La2Ir3InSi4 in No. 115, at 1.5 GPa by PBEsol => atomic volume 18.1 Å3/atom
In3AlO6 in No. 146, at 9 GPa by CHGNet 0.3.0 (machine-learned potential) => atomic volume 11.3 Å3/atom
TaAg3Al2 in No. 194 by r2SCAN => atomic volume 16.8 Å3/atom
Zr2Pd2InP in No. 122 by LDA => atomic volume 18.8 Å3/atom
L12-ordered Fe3Pt, ε_biax = +0.5% in the (111) plane by r2SCAN => atomic volume 13.0 Å3/atom; vs lab value: unstrained Fe3Pt (Pm-3m): volume = 12.97 Å³/atom (diffraction)
Sn2Pb11Si in No. 160 by r2SCAN => atomic volume 39.2 Å3/atom
Lu4Sn3GeO14 in No. 166 by PBEsol => atomic volume 12.0 Å3/atom
D0a TaNi3, ε_biax = -0.5% in the (001) plane by PBEsol => atomic volume 11.8 Å3/atom; vs lab value: unstrained TaNi3 (Pmmn): volume = 12.34 Å³/atom (diffraction)
Be4CdSe5 in No. 156 by r2SCAN => atomic volume 19.3 Å3/atom
KFeO3 in No. 221, ↑↑ spin arrangement by r2SCAN => atomic volume 11.0 Å3/atom
Zr6CuSn in No. 200, uniaxially strained by +2% along [111] by SevenNet-l3i5 (machine-learned potential) => atomic volume 21.1 Å3/atom
Sr4Ir4Ga2SiGe in I4mm, -1.2% uniaxial strain along [100] by PBEsol => atomic volume 22.5 Å3/atom
Cu5Ir in No. 65 by PET-OMat-S (machine-learned potential) => atomic volume 12.4 Å3/atom
AgAu2Al3In in No. 38 by HSE06 => atomic volume 18.1 Å3/atom
Ag2CdSnSSe3 in Aem2 by PET-OMAD-S (machine-learned potential) => atomic volume 26.4 Å3/atom
ScTaS4 in P2/m, +2.4% biaxial strain in the (100) plane by HSE06+D3 => atomic volume 22.4 Å3/atom
β-UCdO4, uniaxially strained by +0.8% along [001] by PET-MAD-S 1.6 (machine-learned potential) => atomic volume 14.2 Å3/atom; vs lab value: unstrained UCdO4 (Cmmm): volume = 14.09 Å³/atom (diffraction)
ScNiNSe in No. 123 by PBEsol => atomic volume 13.9 Å3/atom
C2H6Hg in No. 14 by r2SCAN+D3(BJ) => atomic volume 10.5 Å3/atom
YGa6As7 in No. 160 by r2SCAN => atomic volume 24.1 Å3/atom
AgCrTeF2 in P4/mmm, spins parallel by SCAN+rVV10 => atomic volume 17.5 Å3/atom
La2PdAs2 in No. 194, at 1.5 GPa by r2SCAN => atomic volume 25.0 Å3/atom
AlRuNi2C in No. 123 by HSE06 => atomic volume 11.1 Å3/atom
MnCo3 in No. 194 by MEAM (force field) => atomic volume 11.2 Å3/atom